MACE-MPA-0 (machine-learned potential) run on Ni2PdIrTa4Si8 in #8 (remark: doubtful: it relaxed to a cell whose proportions differ from the given one's by over 8%) finished: atomic volume = 15 Å³ per atom
DFT-r2SCAN run on ReMn3Sr4Si4 in #121 finished: atomic volume = 26 Å³ per atom
DFT-PBEsol run on PbGe8C in Cm finished: atomic volume = 22 Å³ per atom
PET-OMAD-S (machine-learned potential) run on Au7PdNb in #44 finished: atomic volume = 17 Å³ per atom
DFT-PBEsol run on NiPt in I41/amd finished: atomic volume = 13 Å³ per atom
DFT-PBEsol run on In2Au2Ca in #139 finished: atomic volume = 23 Å³ per atom
PET-MAD-S 1.6 (machine-learned potential) run on Ga2HgSe2 in #12 finished: atomic volume = 27 Å³ per atom
r2SCAN+D3(BJ) run on Cr2Ta2O11 in #166 finished: atomic volume = 14 Å³ per atom
SevenNet-0 (machine-learned potential) run on Ca4AgAuCu8As6 in I-42m finished: atomic volume = 18 Å³ per atom
MACE-MPA-0 (machine-learned potential) run on Bi8O8TeS3 in #12 finished: atomic volume = 19 Å³ per atom
DFT-PBEsol run on Y3NbO7 in C2221 finished: atomic volume = 13 Å³ per atom
SevenNet-0 (machine-learned potential) run on CuRh3Mg4 in #139 finished: atomic volume = 15 Å³ per atom
DFT-r2SCAN run on Co3Si in #140 (remark: doubtful) finished: atomic volume = 10 Å³ per atom
vdW-DF2 run on V2Cr2Al5 in Immm finished: atomic volume = 15 Å³ per atom
r2SCAN+SOC run on Ag2AuNTe4 in P-421m finished: atomic volume = 27 Å³ per atom
PET-OMat-S (machine-learned potential) run on Al3RhNb2 in #194 finished: atomic volume = 16 Å³ per atom
DFT-PBEsol run on BiLiNa2O4 in #69 (remark: doubtful: it relaxed to a cell whose proportions differ from the given one's by over 8%) finished: atomic volume = 13 Å³ per atom
DFT-PBEsol run on PtCaP in #187 finished: atomic volume = 20 Å³ per atom
DFT-PBEsol run on AgGaS2 in Pna21 finished: atomic volume = 21 Å³ per atom [experiment: AgGaS2 (I-42d): volume 21.30 Å³/atom (diffraction)]
GAM run on CuBe3S4 in #215 finished: atomic volume = 16 Å³ per atom
DFT-r2SCAN run on Au4CdSb3 in Cmmm finished: atomic volume = 23 Å³ per atom
DFT-HSE06 run on Zn2MgSrSi2 in #12 finished: atomic volume = 20 Å³ per atom
DFT-r2SCAN run on HfAg3 in P4/nmm finished: atomic volume = 19 Å³ per atom
PET-OMAD-S (machine-learned potential) run on RhMg2Sr in #63 finished: atomic volume = 24 Å³ per atom